First-principles data

GaIn$_{3}$AlN$_{5}$ (space group R3m) was studied in SevenNet-0 (machine-learned potential), where its atomic volume equals 14.1 Å^3/atom.
PdIr$_{6}$Sn$_{4}$ (space group P3m1) was studied in PET-OMat-S (machine-learned potential), where its elastic tensor component C$_{11}$ equals 274.9 GPa, its elastic tensor component C$_{12}$ equals 199.7 GPa, its elastic tensor component C$_{13}$ equals 106.6 GPa, its elastic tensor component C$_{33}$ equals 294.0 GPa and its elastic tensor component C$_{44}$ equals -15.78 GPa.
SeO2 (space group P212121) (at 1 GPa) was studied in r²SCAN+D3(BJ), where its atomic volume equals 13.8 Å^3/atom. When SeO2 (P42/mbc) at ambient pressure is measured, the volume is 14.65 Å³/atom (173 K, diffraction).
Within DFT-PBEsol, RbClF (space group I4/mmm) is found to have an elastic tensor component C$_{33}$ of 60.69 GPa, an elastic tensor component C$_{44}$ of 4.55 GPa, a ν$_{VRH}$ of 0.316, a polycrystalline P-wave velocity of 3.259 km s⁻¹, a transverse acoustic velocity v$_{T}$ in polycrystalline form of 1.690 km s⁻¹ and a θ$_{D}$^el of 194.5 K.
Co$_{2}$GaGe (space group Fm-3m) was studied in DFT-r2SCAN, where its magnetic moment equals 0.35 μB/atom.
Within DFT-HSE06, CuZnHgBS$_{4}$ (space group I-4) is found to have a crystallographic density D$_{x}$ of 5.401 g/cm^3, an average nearest-neighbor distance of 2.114 Å, an a-axis length of 5.377 Å, a lattice parameter c of 9.965 Å and a S-site bond distance averaged over the first neighbor shell of 1.934 Å.
RhIn$_{3}$ (space group P4$_{2}$/mnm) (under an applied pressure of 4 GPa) was studied in PET-OMat-S (machine-learned potential), where its atomic volume equals 21.9 Å^3/atom.
Ru$_{3}$Cu$_{2}$ (space group R-3m) was studied in SevenNet-l3i5 (machine-learned potential), where its atomic volume equals 13.6 Å^3/atom.
Within PBEsol+D3, MgGa$_{2}$SSe$_{3}$ (space group P1) (ε_[001] = -1%, uniaxial) is found to have a strain energy per atom of 0.370 meV atom⁻¹ and a uniaxial normal stress (compression negative) of -0.513 GPa.
BeCd3TeS3 (space group Amm2) was studied in DFT-HSE06, where its theoretical band gap E$_{g}$ equals 2.02 eV.
Within DFT-PBEsol, Pd2CuSn4 (space group C2/m) is found to have a density of states within about 0.2 eV of the Fermi energy of 0.328 states/eV per atom.
Within DFT-r2SCAN, Hf5Al2C3 (space group R-3m) is found to have a theoretical band gap E$_{g}$ of 0.00 eV.
A sheet of ZrSnSe4 (-0.5% biaxial strain in its plane) was studied in DFT-r2SCAN, where its density of states within about 0.2 eV of the Fermi energy equals 0.133 states/eV per atom, its strain energy per atom equals 0.580 meV atom⁻¹ and its average in-plane stress (tensile positive) equals -0.388 N/m.
Within rev-vdW-DF2, PbZnSe$_{2}$ (space group Pmmn) is found to have a ΔE$_{f}$ of -0.48 eV per atom.
Within MACE-MPA-0 (machine-learned potential), RhRu7 (space group Fm-3m) is found to have a ΔE$_{f}$ of 0.11 eV per atom.
Within PET-OMat-S (machine-learned potential), Tl$_{2}$SnSeTe (space group P2$_{1}$/m) is found to have a ΔE$_{f}$ of -0.36 eV per atom.
Within OFR2, CsMg$_{4}$PAs$_{2}$ (space group P4/mmm) is found to have an atomic volume of 25.5 Å^3/atom.
Within PET-OMat-S (machine-learned potential), In$_{4}$AsSb$_{3}$ (space group Pc) is found to have an atomic volume of 34.7 Å^3/atom.
MnGaGe (space group P4/nmm) (+3.6% isotropic strain within the (001) plane) was studied in rSCAN (remark: doubtful), where its atomic volume equals 16.1 Å^3/atom.
PbNi$_{2}$F$_{6}$ (space group P-31m) was studied in WC, where its magnetic moment equals 0.44 μB/atom.
Within DFT-r2SCAN, Cd3Mg2Te5 (space group R3m) (+1.6% biaxial strain in the (0001) plane) is found to have a directional harmonic mean hole mass ⟨1/m$_{h}$*⟩⁻¹ of 0.319 mₑ, a strain energy per atom of 3.629 meV atom⁻¹ and a mean in-plane stress σ$_{∥}$ (positive = tensile) of 1.104 GPa.
bcc Ga (space group Im-3m) was studied in HSE03 (remark: doubtful: it includes the strain energy of another functional's geometry), where its relative total energy (Pa-3 phase taken as zero) equals -17.63 meV atom⁻¹.
Pd$_{4}$AuIn (space group C2/m) ((001) biaxial strain, ε$_{∥}$ = +1.6%, ε$_{⊥}$ = 0) was studied in DFT (LDA), where its density of states within about 0.2 eV of the Fermi energy equals 0.488 states/eV per atom.
C6H6N4O2 (space group P-1) (+3% biaxial strain in the (001) plane, other dimensions held) was studied in HSE06+D3, where its theoretical band gap E$_{g}$ equals 4.03 eV.